r²SCAN predicts that Cs2Ca2Cl3Br3 (Pmm2) has a volume per atom of 34.4 Å3/atom.

WC gives Li2BiNbO6 (Fm-3m) (with the lattice vectors of Li2TaNbO6) a CBM effective mass of 0.28 m0.

TPSS gives Sn (R-3) a density of states N(E) averaged over approximately EF ± 0.2 eV of 0.187 states/eV per atom.

HSE gives Sn2S3Se (Cm) a theoretical bandgap of 1.71 eV.

MACE-MPA-0+D3(BJ) (machine-learned potential) gives Ba2TiSnO6 (P4/mmm) an enthalpy of formation of -2.88 eV/atom.

GGA-PBE predicts that In3AlSb4 (P3m1) has a theoretical bandgap of 0.00 eV.

PBE+D3 predicts that Ge3Si (P3m1) has a volume per atom of 22.7 Å3/atom.

SevenNet-0+D3(BJ) (machine-learned potential) gives InAlO3 (R3) a B0 of 179 GPa.

GGA-PBEsol gives RhCuAl2 (Fm-3m) a volume per atom of 13.1 Å3/atom.

GFN1-xTB (tight binding) gives GaAlP2 (P-4m2) (under biaxial strain of +2% in the (001) plane, other dimensions fixed) an E(ε) − E(0) of 8.269 meV/atom and an average in-plane stress (σxx + σyy)/2 (tensile > 0) of 2.868 GPa.

r2SCAN+rVV10 predicts that TiZr2S4Se2 (P-3m1) (remark: doubtful: it includes the strain energy of another functional's geometry) has an enthalpy of formation of -1.62 eV/atom.

r²SCAN predicts that K2PdC2 (P-3m1) ((10-10) plane strained biaxially by -0.75%) has a volume per atom of 23.6 Å3/atom.

r2SCAN+SOC gives Zr3CN (R-3) (under uniaxial strain of -0.8% in the [0001] direction) a density of states N(E) averaged over approximately EF ± 0.2 eV of 0.703 states/eV per atom.

GGA-PBE gives BiSbO2Te2 (Cmmm) a unit cell dimension a of 7.356 Å, a unit-cell edge length b of 12.04 Å, a unit cell dimension c of 3.327 Å, a density of 6.964 g/cm³, an average nearest-neighbor distance ⟨dNN⟩ of 2.479 Å and a smallest first-neighbour distance of oxygen of 2.159 Å.

In experiments on CuS (P63/mmc), the volume is 17.04 Å³/atom (diffraction). DFT-LDA gives CuS (P42/mmc) a volume per atom of 17.1 Å3/atom.

r²SCAN gives CdHgO2 (P4/mmm) a density of states N(E) averaged over approximately EF ± 0.2 eV of 0.138 states/eV per atom.

WC gives Heusler Co2FeSn (remark: doubtful: the average over energy may be far from the value at the Fermi level itself, and can even change the other way) a density of states N(E) averaged over approximately EF ± 0.2 eV of 1.389 states/eV per atom, a ⟨vF⟩ of 1.858 10⁵ m/s and an electron spin polarization in an energy window around EF of -72.98 %.

GGA-PBEsol gives Sr3TiO5 (I4/mcm) a CBM effective mass of 1.26 m0.

GGA-PBEsol predicts that Ti6ZnSn (P-6m2) has a B0 of 123 GPa.

GGA-PBE gives Cd2ZnSe3 (I-4m2) a volume per atom of 27.6 Å3/atom.

MACE-MPA-0 (machine-learned potential) gives Co2Ni3Si10 (R-3m) an enthalpy of formation of -0.42 eV/atom.

SevenNet-0 (machine-learned potential) gives LaBiSc2O6 (P-3m1) an enthalpy of formation of -2.93 eV/atom.

RPBE predicts that hexagonal WN (P-6m2) has a density of states N(E) averaged over approximately EF ± 0.2 eV of 0.539 states/eV per atom and a ⟨vF⟩ of 6.810 10⁵ m/s.

SevenNet-l3i5 (machine-learned potential) gives Co3Cu3Sn2 (Amm2) an isotropic shear modulus μ (Hill approximation) of 30.90 GPa, a modulus of elasticity (Hill average) of 86.01 GPa, a ν_VRH of 0.392, an aggregate compressional wave velocity VP of 4.332 km/s, a polycrystalline transverse sound velocity of 1.827 km/s and a Debye temperature derived from elastic moduli of 257.9 K.